DFT results

| crystal | symmetry | case | experiment | method | remark | result |
|---|---|---|---|---|---|---|
| Rh10SnGe5 | #6 | -3% isotropic strain within the (001) plane | - | PET-OMat-S (machine-learned potential) | - | strain energy 17.77 meV/atom; average in-plane stress (tensile positive) -6.562 GPa |
| CrAg3Se4 | #215 | - | - | MACE-MPA-0 (machine-learned potential) | - | bulk modulus 18 GPa |
| Hf3Pt5 | #55 | constrained to the Hf3Rh5 lattice | - | r2SCAN | doubtful: the average over energy may be far from the value at the Fermi level itself, and can even change the other way | D(E) averaged from about 0.4 eV below to about 0.4 eV above EF 0.502 states/eV per atom |
| Cr2Ir3Pt3 | Fmmm | - | - | PBEsol | - | bulk modulus 305 GPa |
| Cd2HfZrN4 | #74 | Imma chemical order, 62% hetero-pairs | - | PET-OMAD-S (machine-learned potential) | - | E_form -0.77 eV atom⁻¹ |
| CaZrO3 | Amm2 | on the lattice of PbZrO3 | unstrained CaZrO3 (orthorhombic perovskite, Pnma): refractive index 2.05 (at 589 nm, least principal value) | HSE06+BSE | - | Eb^exc of the direct-exciton ground state 0.728 eV; optical gap (lowest bright exciton) 4.947 eV; E_onset (α = 10 μm⁻¹) 4.878 eV; reflectance at 589 nm 12.56 %; RI at 589 nm 2.098 |
| Y3Rh2Au | P4/mmm | - | - | PET-OMat-S (machine-learned potential) | without LO-TO splitting | maximum zone-center phonon frequency (no LO-TO splitting) 195 cm-1 |
| ZnSnS3 | #148 | - | - | PBEsol | without LO-TO splitting | maximum zone-center phonon frequency (no LO-TO splitting) 352 cm-1 |
| Ca6Zn2N | #225 | - | - | r2SCAN | - | calculated VBM–CBM gap 0.00 eV |
| Al3S4 | #215 | - | - | r2SCAN | - | E_form -1.02 eV atom⁻¹ |
| TiPd2 | #139 | -1.5% axial strain in the [100] direction | - | MS2 | - | D(E) averaged from about 0.2 eV below to about 0.2 eV above EF 0.634 states/eV per atom; average electron speed at the Fermi level 3.527 10⁵ m/s |
| InGa2TeSe2 | P3m1 | at 2 GPa | - | r²SCAN+D3(BJ) | - | calculated lowest direct bandgap 0.549 eV |
| V2MoO8 | #1 | P1 ordered phase | V2MoO8 (Cmm2): volume 13.18 Å³/atom (diffraction) | r2SCAN | - | volume per atom 12.7 Å³ per atom |
| Cu3In | Fm-3m | - | - | AM05 | - | E_form 0.03 eV atom⁻¹ |
| Sr2LuBiO6 | C2/m | - | - | PBEsol+D3 | - | calculated lowest direct bandgap 2.156 eV |
| ZrTiPd2Cu2Al2 | P-4m2 | +2.25% uniaxial strain along [001] | - | TPSS | - | D(E) averaged from about 0.2 eV below to about 0.2 eV above EF 0.459 states/eV per atom |